DFT results

At the GGA-PBE level, ordered GaTe0.5Se0.25S0.25 (space group Pm, No. 6) shows an average electron effective mass of 0.33 m_0.
According to SevenNet-0 (machine-learned potential), NaMg4Sc (space group F-43m) (+2.4% uniaxial strain along [111]) has an E(ε) − E(0) of 1.633 meV/atom and a uniaxial stress σ (positive in tension) of 0.853 GPa.
At the PET-MAD-S 1.6 (machine-learned potential) level, ordered In0.75Ga0.25S (space group I-42m, No. 121) shows a volume of 25 Å^3/atom.
At the HSE06@PBE level, ordered Ge0.5Si0.5O2 (space group C222_1, No. 20) (-1% axial strain in the [001] direction) shows a computed lowest direct bandgap of 6.088 eV.
According to GGA-PBE, La6AlPb (space group P4/mmm, No. 123) has a compression modulus of 41 GPa.
At the GFN1-xTB (tight binding) level, 2H-GaAs (lattice parameters set to AlAs values) shows a compression modulus of 96 GPa. Measurements on unstrained GaAs (F-43m) find a bulk modulus of 75.3 GPa (298 K, adiabatic).
According to GGA-PBEsol, ordered Cd1.5Mg0.5CuO3 (space group P31m, No. 157) has a heat of formation of -1.0 eV/atom.
According to r²SCAN, Ga2NBr (space group P3m1) (remark: doubtful: the gap is so narrow that the bands may be crossed or inverted) has a computed band gap E_g of 0.1 eV.
At the LDA level, RuCo3Ni (space group R3m, No. 160) (remark: doubtful: it includes the strain energy of another functional's geometry) shows a heat of formation of 0.2 eV/atom.
According to PET-OMAD-S (machine-learned potential), high quartz (SiO2) (ε_biax = -1.5% in the (11-20) plane) has a volume of 14 Å^3/atom. In experiments on unstrained SiO2 (P6222), the volume is 13.23 Å³/atom (diffraction).
According to GGA-PBEsol, ordered AgTa0.5Nb0.5O3 (space group R-3, No. 148) has an average electron effective mass of 0.45 m_0.
According to GGA-PBEsol, YScN2 (space group C2/m, No. 12) (-0.8% axial strain in the [100] direction) has an E(ε) − E(0) of 0.876 meV/atom and a uniaxial stress σ (positive in tension) of -2.615 GPa.
At the GGA-PBE level, FePtNi2 (space group P-6m2) (-1.2% uniaxial strain along [1-100]) shows a magnetization M of 1.1 μB per atom.
According to GGA-PBEsol, SrPtSb (space group P-6m2, No. 187) has a frequency of the lowest Γ-point optical mode (negative values denote imaginary frequencies) of 74.71 cm^-1.
At the PBE+D3 level, AgInSTe (space group I2_12_12_1, No. 24) shows a compression modulus of 49 GPa.
At the GGA-PBEsol level, ordered Sc0.6In0.4N (space group I4/mmm, No. 139) (ε_biax = +0.75% in the (110) plane) (remark: doubtful: the gap is so narrow that the bands may be inverted) shows an average electron effective mass of 0.24 m_0.